crystal; symmetry; case; functional; remark; result; experiment
Co3Pd; P63/mmc; spins ferromagnetic; PBEsol; -; formation energy 0.0 eV atom⁻¹; -
quaternary Heusler CrFeCoGe; F4̄3m; +0.8% biaxial strain in the (001) plane; LDA; -; "D(E) averaged from about 0.2 eV below to about 0.2 eV above EF 0.785 states/eV per atom; Fermi velocity averaged over the Fermi surface 1.339 10⁵ m/s; DOS spin polarization near EF 96.90 %; highest spin magnetic moment among all atomic sites 1.580 μ_B; MAE per atom (> 0 for easy axis) -0.016 meV per atom; magnetocrystalline anisotropy energy density (positive for an easy axis) -0.232 MJ/m³"; -
NaReF₆; Fm3̄m; -; SCAN+rVV10; -; magnetization M 0.2 Bohr magnetons per atom; -
HfNb₃N₂; P4mm; on the lattice of HfW3N2; HSE06; -; D(E) averaged from about 0.2 eV below to about 0.2 eV above EF 0.475 states/eV per atom; -
Mn₆SSe₄Te; P3m1; -; PBEsol; -; formation energy -0.1 eV atom⁻¹; -
MnP-type VS; -; -0.8% biaxial strain in the (010) plane; r²SCAN; -; "lattice constant a 5.804 Å; length of lattice vector b 3.230 Å; c 5.714 Å; crystal density 5.147 g/cm^3; avg. NN distance rNN 2.315 Å; minimum distance from S to its nearest neighbors 2.315 Å"; "VS (Pnma): a = 5.854, b = 3.31, c = 5.825 Å (diffraction, on the paper's own axes); unstrained VS (hexagonal, P63/mmc): density 4.89 g/cm³ (theoretical density)"
Ga₃B₃As₄Bi₂; P3m1; +1.5% uniaxial strain along [11-20]; r²SCAN; -; "E_strained − E_unstrained 1.769 meV per atom; longitudinal stress in uniaxial tension (+) or compression (−) 1.907 GPa"; -
TbMn₄Au; F4̄3m; -; PET-OMat-S (machine-learned potential); not the ground state; bulk elastic modulus 92 GPa; -
FePt₂Ni₄; C2/m; -; r²SCAN; -; magnetization M 1.0 Bohr magnetons per atom; -
U2Mo; I4/mmm; -; WC; -; "D(E) averaged from about 0.2 eV below to about 0.2 eV above EF 2.299 states/eV per atom; Fermi velocity averaged over the Fermi surface 2.175 10⁵ m/s"; -
BaMg₂Si₂O₇; C2/c; +2% uniaxial strain along [100]; r²SCAN; -; "longest Mg–X distance (X = first-shell neighbor) 2.220 Å; average lateral strain -0.393 %"; -
Pd₂TeSeS₂; P1; P1 order with 44% unlike pairs; PBEsol; -; "crystal density 6.323 g/cm^3; avg. NN distance rNN 2.331 Å; lattice constant a 8.143 Å; length of lattice vector b 8.155 Å; c 9.533 Å"; -